MACE-MPA-0 (machine-learned potential) run on monoclinic BaBiO3 (space group C2/m), -2.4% (010) biaxial strain finished: average volume per atom = 16.7 Å³/atom; vs experiment: unstrained BaBiO3 (C2/m): volume = 16.51 Å³/atom (diffraction)
PBE run on W3Mo5N8 (space group Cm) finished: minimum distance from Mo to its nearest neighbors = 2.149 Å, first-shell Mo bond distance (max.) = 2.247 Å
GW (G₀W₀@PBE) run on wurtzite ILi, -2.25% (0001) biaxial strain, out-of-plane dimension fixed finished: theoretical smallest direct gap = 6.474 eV; vs experiment: ILi (P63mc): optical gap = 6.12 eV (film, exciton spectrum)
GW (G₀W₀@PBE) run on GeO4Ti (space group F-43m) finished: theoretical smallest direct gap = 6.915 eV
PBEsol+U run on CsF6KMn (space group F-43m) finished: maximum local spin moment = 2.521 Bohr magnetons
PBEsol run on A15 Mo3Si (space group Pm-3n), -2% (110) biaxial strain (remark: doubtful) finished: density of states N(E) averaged over approximately E_F ± 0.2 eV = 0.398 states/eV per atom
EAM (force field) run on FeNi3Pt (space group I4mm), +2% (001) biaxial strain, out-of-plane dimension fixed finished: strain energy = 9.487 meV atom⁻¹, mean biaxial stress (tension positive) = 6.179 GPa
PBE run on AlCl4Cu (space group P-42c) finished: softest optical mode frequency at q = 0 (negative if unstable) = 49.63 cm^-1
HSE06+D3(BJ)-ATM run on CaNTe3 (space group R-3) finished: theoretical bandgap energy = 0.00 eV
PBEsol run on HfPtS4, 2D slab, in-plane ε_xx = ε_yy = +1.5% finished: ionization potential = 6.14 eV
r2SCAN run on Al2Ca (space group Fd-3m), fixed CaPd2 cell finished: density of states N(E) averaged over approximately E_F ± 0.2 eV = 0.410 states/eV per atom
SevenNet-0+D3(BJ) (machine-learned potential) run on LiNbO3-type MgO3Ti (space group R3c) (remark: without LO-TO splitting) finished: highest phonon wavenumber at q = 0 (without LO–TO splitting) = 766 cm^-1; vs experiment: MgO3Ti (R-3): highest zone-centre phonon = 714 cm⁻¹ (powder, 293 K, Raman spectroscopy)
r2SCAN run on IrSn2 (space group Fm-3m) finished: average volume per atom = 21.4 Å³/atom; vs experiment: volume = 21.22 Å³/atom (diffraction)
PBE run on InBSb2 (space group R3m) finished: E_f = 0.43 eV atom⁻¹
PET-OMAD-S+D3(BJ) (machine-learned potential) run on MoSeTe (space group P-3m1), +3% (0001) biaxial strain, out-of-plane dimension fixed finished: strain energy = 23.19 meV atom⁻¹, mean biaxial stress (tension positive) = 5.756 GPa
PET-OMAD-S (machine-learned potential) run on PdPtCo2O4 (space group C2/m), -3% biaxial strain in the (100) plane finished: average volume per atom = 9.6 Å³/atom